Simulation summary

(101) La₁₀C₄I₁₅ surface [P1̄] by r²SCAN+rVV10 -> surface energy γ 0.3 J/m2
(101) HfNi₂ZnAl₄ surface [I4/mmm], spin polarization neglected by DFT-r2SCAN -> surface energy γ 1.8 J/m2
perovskite dysprosium orthogallate by DFT-r2SCAN -> heat of formation -3.0 eV atom⁻¹
AgInGeSe₄ [I4̄] by HSE06 with spin-orbit coupling -> calculated energy band gap 1.8 eV; vs observed: AgInGeSe4 (tetragonal): band gap 1.58 eV
potassium nickel(IV) periodate (KNiIO₆) [P312], (21̄1̄2) facet, spin polarization neglected by r²SCAN+U -> surface energy γ 0.7 J/m2
AgCuNiSnO4 [P2/m] by DFT-r2SCAN -> modulus of elasticity in shear 42 GPa, E 114 GPa
Ti₃ZnO [P4/mbm] by DFT-PBEsol -> volume per atom 13 Å3/atom
HgPb₂Sb₂ [R3̄m] by vdW-DF3-opt2 -> total magnetic moment per atom 0.0 μ_B/atom
ZnAl₂GeN₄ [I4̄2m] by DD-r²SCANH with spin-orbit coupling -> calculated energy band gap 4.9 eV
LiV₂O₅ [Pmn2₁] by r²SCAN+U, with HSE06's ε∞ -> static dielectric constant 12
CaOsSi₂ [P2₁/m] by Eliashberg theory (on r²SCAN's linear response, with PBEsol's spin-orbit correction) -> Sommerfeld constant from r2SCAN with any spin-orbit coupling correction included 5.48 mJ/(mol K²), anisotropic Eliashberg Tc (r2SCAN, with any spin-orbit correction) 0.7 K, electron-phonon coupling parameter λel-ph 0.44, superconducting transition temperature from isotropic Eliashberg theory 0.6 K, intrinsic London penetration depth from r²SCAN, with any correction for spin-orbit coupling 63 nm, ξ0 (clean limit, r2SCAN + any SOC correction) 792 nm
GaSe₂ [P1̄] by HSE06 with spin-orbit coupling where it matters, at 300 K -> HSE06 density-of-states hole mass mdh 4.07 mₑ
ZnGaON [Pmc2₁] by strained cells' stresses (r²SCAN) -> longitudinal modulus used as AMSET input 249 GPa
β-niobium oxynitride by DD-r²SCANH with spin-orbit coupling -> smallest vertical gap relative to the band gap Eg, both from DD-r2SCANH 0.13 eV
(101) La₂B₃C₂ surface [Cmmm] by DFT-r2SCAN -> electron work function 2.5 eV
terbium(III) telluride (Tb₂Te₃) [Fddd] by DFT-r2SCAN -> volume per atom 36 Å3/atom
NaNb5Se8 [C2/m], start: PBEsol by G0W0 from PBEsol -> G0W0 quasiparticle weight at the Fermi level (PBEsol starting point) 0.67, reduction in band dispersion at EF by G₀W₀ corrections to PBEsol -7 %, G0W0 occupied bandwidth (PBEsol starting point) 6.76 eV
Al2SeS [P3m1], (10-11) surface by r²SCAN+rVV10 (remark: perhaps lowered by a distortion) -> surface energy γ 0.2 J/m2
PrCu₂Sn₂ [P4/nmm] by r²SCAN, from the optical spectrum -> intraband plasma energy ħω_p 4.59 eV
Ba₂LuO₄ [I4/mmm] by DFT-r2SCAN -> maximum local magnetic moment 0.26 Bohr magnetons, spontaneous magnetization 0.10 T, modulus of the electron spin polarization P(EF) 96 %, lowest energy among non-FM spin configurations, referenced to FM 7 meV per magnetic atom
(010) Ba₂VN₃ surface [Cmce] by DFT-r2SCAN -> ionization energy 2.0 eV
ordered Ba₀.₅Sr₀.₅O [R3̄m] by vdW-DF3-opt2 -> heat of formation -2.9 eV atom⁻¹
(131) BaCuSn₂ surface [Cmcm] by DFT-PBEsol -> electron work function 3.4 eV
(0001) CsCu₃O₂ surface [P3̄m1] by r²SCAN+U (remark: may be polar) -> surface energy γ 0.7 J/m2
Ba3WO6 [Fm-3m] by DFT-HSE06 -> total magnetic moment per atom 0.0 μ_B/atom
CeTiGe₃ [P6₃/mmc] by DFT-r2SCAN (remark: the magnetic order is undecided) -> maximum local magnetic moment 0.92 Bohr magnetons, spontaneous magnetization 0.00 T, modulus of the electron spin polarization P(EF) 0.00 %, lowest energy among non-FM spin configurations, referenced to FM -2 meV per magnetic atom; vs observed: ordered moment 1.5 μB (hexagonal perovskite BaNiO3-type, powder, for Ce, neutron diffraction), saturation moment per atom 0.344 μB (hexagonal perovskite BaNiO3-type, 2 K, magnetization)
sodium hexatitanate (Na₂Ti₆O₁₃) [C2/m] by the Bethe-Salpeter equation (on r²SCAN's bands) -> BSE binding energy of the lowest singlet exciton 0.949 eV, exciton singlet–triplet splitting 132.8 meV, oscillator strength of the first bright exciton along its strongest polarization direction 4.7 per nm³, first bright exciton's total oscillator strength 1.58 per nm³, energy spacing from the lowest singlet exciton (S1) to the first nondark one 0.000 meV, energy separation from S1 to the first bright excitonic state 0.000 meV
ZrNiAl-type TbPdAl by DFT-r2SCAN -> modulus of elasticity in shear 35 GPa, E 95 GPa
ZrAl₈C₇ [R3̄m] by DFT-r2SCAN -> total magnetic moment per atom 0.0 μ_B/atom
YAlSe₃ [Pm] by DD-r²SCANH with spin-orbit coupling -> calculated energy band gap 3.0 eV
spinel nickel germanate by Boltzmann equation in r²SCAN+U (remark: without scattering by spins) -> r2SCAN+U Boltzmann-transport phonon thermal conductivity anisotropy factor (highest/lowest direction) at T = 300 K 1.00, smallest principal value of the lattice thermal conductivity tensor at 300 K from the Boltzmann transport equation with r²SCAN+U 37.18 W/m·K, average κ_lat (r2SCAN+U, 300 K) 37.18 W/m·K
Li₈Fe₄O₁₁ [P1] by r²SCAN+U+rVV10, with HSE06's ε∞ -> maximum electromechanical coupling coefficient k_t² 0.9 %, maximum longitudinal piezoelectric voltage coefficient 30.3 mV m/N, highest thin-film figure of merit for energy harvesting (e31,f²/ε) 1.1 GPa, highest piezoelectric coupling k² for thickness-shear vibration 1.6 %